compound  space group  case  functional  remark  mean atomic volume [Å³/atom]  measured
ilmenite-type MnGeO$_{3}$  -  -  GGA-PBEsol  -  10.4  MnGeO3 (Pbca): volume = 12.20 Å³/atom (diffraction)
orthorhombic PtAuAg$_{2}$Zn$_{4}$  Pmmm, no. 47  -  GGA-PBEsol  -  14.9  -
rhombohedral SnGe  R$\bar{3}$m, no. 166  under biaxial strain of +2% in the (0001) plane  LDA  -  28.3  -
NdZn2Si2  I4/mmm  -  r²SCAN  -  18.0  -
Sr2ZrTiO6  P4mm  -  rigid-ion Morse (force field)  doubtful  13.3  -
rhombohedral MgZnO$_{2}$  R3m, no. 160  -  rigid-ion Morse (force field)  -  11.9  -
Sn3Si7C2  P3m1  at 6 GPa  GGA-PBE  -  20.1  -
T′-La$_{4}$Ni$_{3}$O$_{8}$  -  under biaxial strain of +1% in the (100) plane  MACE-MPA-0 (machine-learned potential)  -  14.6  unstrained La4Ni3O8 (I4/mmm): volume = 13.72 Å³/atom (diffraction)
NaV6Au2O12  P-3  -  PBE+U  -  11.3  -
orthorhombic W$_{3}$MoC$_{4}$  Amm2, no. 38  uniaxial strain ∥ [100]: +0.75%  GGA-PBE  -  10.5  -
TiWAs2  Imm2  +0.5% biaxial strain in the (010) plane  PET-OMat-S (machine-learned potential)  -  16.7  -
siegenite (CoNi$_{2}$S$_{4}$)  -  under biaxial strain of -2.4% in the (001) plane  PET-OMAD-S (machine-learned potential)  -  13.7  -
monoclinic Fe$_{2}$Ga$_{3}$Al$_{3}$  P2/m, no. 10  under biaxial strain of +0.5% in the (001) plane  GGA-PBE  -  16.1  -
monoclinic CuGaSSe  Cc, no. 9  under biaxial strain of +0.75% in the (001) plane  GGA-PBE  -  21.0  -
CsBa  C2/m  -1% uniaxial strain along [010]  GGA-PBEsol  -  76.3  -
PbRu3O8  Cmmm  -0.5% biaxial strain in the (001) plane  GFN1-xTB (tight binding)  -  11.5  -
Cd3S2Se  C2/m  -1.2% biaxial strain in the (001) plane  GGA-PBEsol  -  20.4  -
spinel NiCr$_{2}$O$_{4}$  Fd$\bar{3}$m, no. 227  under biaxial strain of +4.5% in the (001) plane  MACE-MPA-0 (machine-learned potential)  -  11.2  unstrained NiCr2O4 (Fd-3m): volume = 10.24 Å³/atom (302 K, diffraction)
trigonal Pb$_{5}$Si$_{3}$  P3m1, no. 156  under 2 GPa  GGA-PBE  -  28.4  -
hexagonal GaB$_{5}$N$_{3}$P$_{3}$  P$\bar{6}$m2, no. 187  under 1.5 GPa  GFN1-xTB (tight binding)  doubtful: it relaxed to a cell whose proportions differ from the given one's by over 8%  12.0  -
GaAl2As3  I-4m2  -  GFN1-xTB (tight binding)  -  22.4  -
cubic SrF2  Fm-3m  -1.5% biaxial strain in the (001) plane  PET-OMat-S+D3(BJ) (machine-learned potential)  -  16.1  unstrained SrF2 (Fm-3m): volume = 16.26 Å³/atom (diffraction)
rhombohedral GaAlAsSb  R3m, no. 160  under biaxial strain of -1% in the (0001) plane  GGA-PBE  -  26.3  -
rhombohedral Al$_{4}$P$_{3}$As  R3m, no. 160  uniaxial strain ∥ [11$\bar{2}$0]: +0.5%  PET-OMAD-S+D3(BJ) (machine-learned potential)  -  20.6  -